Ga₂SeS (P6₃mc), +0.75% (0001) biaxial strain
functional: HSE06@PBE
computed band-gap energy: 1.81 eV

SiGe (P-3m1), -3% uniaxial strain along [0001]
functional: DFT-LDA
strain energy: 11.00 meV atom⁻¹
uniaxial stress (+ tensile, − compressive): -5.792 GPa

L12-ordered Fe₃Pt, P = 6 GPa
functional: r2SCAN meta-GGA
mean density of states in a window of roughly ±0.2 eV centred on E_F: 0.978 states/eV per atom
electron spin polarization in an energy window around E_F: -68.35 %
maximum spin magnetic moment on a single atom: 3.006 μ_B
experiment: Fe3Pt (Pm-3m) at ambient pressure: ordered moment 2.7 μB (for Fe)

Sr₂AuN (Cmcm)
functional: PET-MAD-S 1.6 (machine-learned potential)
formation energy: -0.77 eV per atom

In₂GaAlS₆ (Cm)
functional: SevenNet-0 (machine-learned potential)
remark: without LO-TO splitting
maximum zone-center phonon frequency (no LO-TO splitting): 358 1/cm

Ca (Im-3m)
functional: LDA (VWN)
mean density of states in a window of roughly ±0.2 eV centred on E_F: 1.483 states/eV per atom
Fermi-surface average of v_F: 2.703 10⁵ m/s

YScGaN₃ (Imm2)
functional: revPBE
reciprocal of the direction-averaged inverse hole effective mass: 0.487 m_e

Hf₂NbTaSi₄ (Pmmm), P = 12 GPa
functional: r2SCAN meta-GGA
mean density of states in a window of roughly ±0.2 eV centred on E_F: 0.437 states/eV per atom

theta-tantalum mononitride (P6̄m2), +1.5% (0001) biaxial strain
functional: r2SCAN meta-GGA
mean density of states in a window of roughly ±0.2 eV centred on E_F: 0.029 states/eV per atom
strain energy: 12.02 meV atom⁻¹
mean in-plane stress σ_∥ (positive = tensile): 11.80 GPa

Nb3Ni2Al7 (Fmmm)
functional: PET-OMat-S (machine-learned potential)
lowest zone-center optical phonon frequency (negative if imaginary): -102.0 1/cm

TeMoO₆ (P4mm)
functional: SevenNet-l3i5 (machine-learned potential)
lowest zone-center optical phonon frequency (negative if imaginary): -119.2 1/cm

Fe₂CoPd (P4/mmm)
functional: PET-OMat-S (machine-learned potential)
VRH shear modulus G: 55.84 GPa
modulus of elasticity (Hill average): 148.7 GPa
elastic stiffness c11: 188.2 GPa
elastic stiffness c12: 93.85 GPa
elastic stiffness c13: 152.5 GPa
elastic stiffness c33: 218.3 GPa

RuCu₂Al (P4/mmm)
functional: DFT (PBE)
V/N: 13.0 Å^3/atom

cubic Heusler Mn₃Ga
functional: DFT (PBE)
remark: not the ground state
Fermi-surface average of v_F: 1.508 10⁵ m/s
maximum spin magnetic moment on a single atom: 1.325 μ_B
experiment: Mn3Ga (I4/mmm): ordered moment 3 μB (powder, for Mn, neutron diffraction)

hafnium orthosilicate (HfSiO₄) (C2), with the lattice vectors of TiSiO₄
functional: PBEsol+U
computed direct gap E_g,dir: 4.846 eV

MgHfAs₂ (I4̄2d)
functional: HSE06@PBE
computed direct gap E_g,dir: 2.410 eV

Ru₃Rh₂Al₅ (P4/mmm), +2% (100) biaxial strain
functional: DFT (PBEsol)
strain energy: 12.10 meV atom⁻¹
mean in-plane stress σ_∥ (positive = tensile): 7.217 GPa

cobalt dichloride (CoCl₂), 2D sheet
functional: LAK
total magnetic moment per atom: 1.00 Bohr magnetons per atom

NbMo₃N₄ (C2/m)
functional: r2SCAN meta-GGA
remark: doubtful: it includes the strain energy of another functional's geometry
formation energy: -0.65 eV per atom

SnSi₅C₆ (Pm)
functional: DFT (PBEsol)
computed direct gap E_g,dir: 1.094 eV

SnSi₄Ge₅ (Cm)
functional: DFT (PBE)
formation energy: 0.05 eV per atom

SnGeSe₂, 2D sheet, in-plane strain: +4%, biaxial
functional: rev-vdW-DF2
remark: doubtful
ionization potential (IP): 5.48 eV

CuZn₃Sn₂ (Pmm2), +1.5% (100) biaxial strain
functional: SevenNet-0 (machine-learned potential)
strain energy: 1.121 meV atom⁻¹
mean in-plane stress σ_∥ (positive = tensile): 0.617 GPa

Ni₄P₃S₅ (R3)
functional: DFT-LDA
computed band-gap energy: 0.00 eV